Calculated properties

ZrTi3Si2Ge2 (Pm), -0.5% biaxial strain in the (001) plane by PBE -> calculated band gap 0.00 eV
SnGe<sub>2</sub>Te<sub>3</sub> (P-3m1) by optB86b-vdW -> calculated band gap 0.28 eV
LaSb<sub>3</sub>O<sub>9</sub> (C222<sub>1</sub>) by LDA -> calculated band gap 1.56 eV
InAlN<sub>2</sub> (indium aluminum nitride) (P3m1), under uniaxial strain of +3% in the [0001] direction by HSE06@PBE -> calculated band gap 1.63 eV [experiment: Al0.5In0.5N (alloy, wurtzite, P63mc): optical gap 2.56 eV (film, sputtered on sapphire, degenerate n-type 10^20-10^21 cm-3, Burstein-Moss shifted)]
Au3InSb (P2/m), +3% uniaxial strain along [001], other dimensions held by PBEsol -> calculated band gap 0.00 eV
Al3As2Sb (P3m1), +1% biaxial strain in the (0001) plane, other dimensions held by PBE0@PBE -> calculated band gap 1.65 eV
intermetallic W<sub>3</sub>Ag (P2/m), under uniaxial strain of -3% in the [010] direction by LDA -> calculated band gap 0.00 eV
HfPt<sub>6</sub>Si<sub>6</sub> (hafnium platinum silicide) (P6/mmm), at 5 GPa by PBE -> calculated band gap 0.00 eV
Ba2ZrTiO6 (P4/mmm) by PBE0 -> calculated band gap 4.36 eV [experiment: Ba2ZrTiO6 (alloy, Pm-3m): band gap 3.3 eV (diffuse reflectance)]
Y<sub>3</sub>ReO<sub>8</sub> (yttrium rhenium oxide) (Cmcm) by PBEsol (remark: doubtful) -> calculated band gap 1.67 eV
HfSSe (P2/m) by GW (G0W0 from LDA) -> calculated band gap 0.91 eV
Mg<sub>2</sub>InAl<sub>3</sub>O<sub>8</sub> (magnesium indium aluminum oxide) (R-3m), (10-10)-plane biaxial strain: -3% by PBEsol -> calculated band gap 3.63 eV
Au2S (Pn-3m), at 6 GPa by HSE06 -> calculated band gap 2.60 eV
AuGaTe<sub>2</sub> (gold gallium telluride) (P3m1), (0001)-plane biaxial strain: +1% by optB88-vdW -> calculated band gap 0.00 eV
Sc<sub>2</sub>BaSnO<sub>6</sub> (scandium barium tin oxide) (R3) by LDA -> calculated band gap 2.74 eV
InAl3O6 (Cm), on the lattice of GaAl3O6 by HSE06@PBE -> calculated band gap 4.62 eV
NaInW2O8 (P2), on the lattice of CuInW2O8 by HSE06 -> calculated band gap 4.63 eV
TaNbC (tantalum niobium carbide) (P3m1), (10-10)-plane biaxial strain: +4.5% by r2SCAN -> calculated band gap 0.00 eV
Pb<sub>4</sub>SSe<sub>3</sub> (P4/mmm), under uniaxial strain of -1.5% in the [001] direction by r2SCAN -> calculated band gap 0.58 eV
As<sub>3</sub>N<sub>5</sub> (Imm2), (100)-plane biaxial strain: +2.4% by r2SCAN+rVV10 -> calculated band gap 1.52 eV
ScInN2 (R-3m), -1.5% uniaxial strain along [0001] by GW (G0W0 from PBE) -> calculated band gap 2.79 eV
CaZn<sub>3</sub>O<sub>4</sub> (calcium zinc oxide) (R3m) by HSE06+D4 -> calculated band gap 2.68 eV
Zr<sub>4</sub>Nb<sub>2</sub>C<sub>3</sub>N<sub>3</sub> (P-3m1), under uniaxial strain of +2.4% in the [11-20] direction by PBEsol -> calculated band gap 0.00 eV
ScCdSi (scandium cadmium silicide) (P-6m2) by PBEsol -> calculated band gap 0.00 eV
MgHfS3 (P4mm) by HSE06@PBE -> calculated band gap 1.81 eV
TeMoO6 (P21/m) by B3LYP -> calculated band gap 1.35 eV
Ge<sub>8</sub>Si<sub>7</sub>C (Cm), under uniaxial strain of -1.6% in the [001] direction by LDA -> calculated band gap 0.00 eV
InGa<sub>2</sub>PAs<sub>2</sub> (I-4m2) by PBEsol -> calculated band gap 0.36 eV
SnWO<sub>5</sub> (tin tungsten oxide) (Pmn2<sub>1</sub>), (010)-plane biaxial strain: -4.5% by PBE0@PBE -> calculated band gap 3.56 eV
LiMn<sub>2</sub>O<sub>3</sub> (lithium manganese oxide) (C2/c) by HSE06 (remark: not the ground state) -> calculated band gap 0.00 eV
GeSc4Te7 (P-3m1) by PBEsol -> calculated band gap 0.34 eV
Cs<sub>4</sub>PbSnSe<sub>6</sub> (cesium lead tin selenide) (Cm), +3% (001) biaxial strain, out-of-plane dimension fixed by LDA -> calculated band gap 0.84 eV